Computed values

TPSS run on ordered Mg₀.₂₅Cd₀.₅Hg₀.₂₅Te (space group Cm) (remark: doubtful: it includes the strain energy of another functional's geometry) finished: E_f = -0.46 eV/atom
optB88-vdW run on ZnHgS2 (space group P3m1) finished: E_f = -0.61 eV/atom
DFT (PBEsol) run on indium orthoniobate (space group Cmmm) finished: E_f = -2.30 eV/atom
MACE-MPA-0 (machine-learned potential) run on L12 TiZn₃ finished: E_f = -0.20 eV/atom
rev-vdW-DF2 run on ordered TiSi₀.₅Ge₀.₅ (space group Pmmm) finished: E_f = -0.50 eV/atom
DFT-LDA run on cubic strontium titanium oxide (remark: doubtful: it includes the strain energy of another functional's geometry) finished: E_f = -3.57 eV/atom; vs expt.: formation enthalpy -1653 kJ/mol (perovskite, galvanic cell measurements)
r2SCAN meta-GGA run on SrPbZr₂O₆ (space group Pmm2) (remark: doubtful: it includes the strain energy of another functional's geometry) finished: E_f = -3.18 eV/atom
PW91 run on ordered RuNiGe₀.₅Si₁.₅ (space group Pm) finished: E_f = -0.42 eV/atom
RPBE run on PbNiCo₂O₄ (space group P2/m) (remark: doubtful: it includes the strain energy of another functional's geometry) finished: E_f = -0.65 eV/atom
LAK run on Sr₃Mn₂O₈ (space group R-3m) (remark: doubtful: it includes the strain energy of another functional's geometry) finished: E_f = -2.57 eV/atom
r2SCAN meta-GGA run on BaAl₂ZrO₆ (space group P4/mmm) finished: E_f = -3.16 eV/atom
r2SCAN meta-GGA run on PdCoB2 (space group I-4m2) (remark: doubtful: it includes the strain energy of another functional's geometry) finished: E_f = -0.10 eV/atom
SevenNet-0 (machine-learned potential) run on HfTi₂Si₂ (space group I4/mmm) finished: E_f = -0.74 eV/atom
rev-vdW-DF2 run on ordered Sn₀.₇₅Ge₀.₂₅Se (space group Cm) finished: E_f = -0.40 eV/atom
DFT (PBE) run on BiRuAl₂O₆ (space group R3) finished: E_f = -1.84 eV/atom
r2SCAN meta-GGA run on PbTiNAs (space group P3m1) (remark: doubtful: it includes the strain energy of another functional's geometry) finished: E_f = -0.53 eV/atom
optB88-vdW run on TiSn₂S₃Se₃ (space group Cm) finished: E_f = -0.64 eV/atom
DFT (PBEsol) run on SnPbGe₂ (space group P-4m2) finished: E_f = 0.15 eV/atom
DFT (PBEsol) run on FeCo₂Pd (space group P2/m) finished: E_f = 0.07 eV/atom
DFT (PBEsol) run on CaTi2S4 (space group C2/m) finished: E_f = -1.66 eV/atom
DFT (PBE) run on W2TaGeSi5 (space group Cm) finished: E_f = -0.29 eV/atom
r2SCAN meta-GGA run on ordered InSe₀.₇₅S₀.₂₅ (space group P-3m1), ordered P-3m1 structure with 0% unlike-atom pairs (remark: doubtful: it includes the strain energy of another functional's geometry) finished: E_f = -0.68 eV/atom
DFT-LDA run on zirconium(IV) silicate (space group P2) (remark: doubtful: it includes the strain energy of another functional's geometry) finished: E_f = -3.22 eV/atom; vs expt.: ZrSiO4 (zircon, I41/amd): formation enthalpy -2023.8 kJ/mol (298 K)
PET-OMat-S (machine-learned potential) run on LiBSe₂ (space group Cm) finished: E_f = -0.41 eV/atom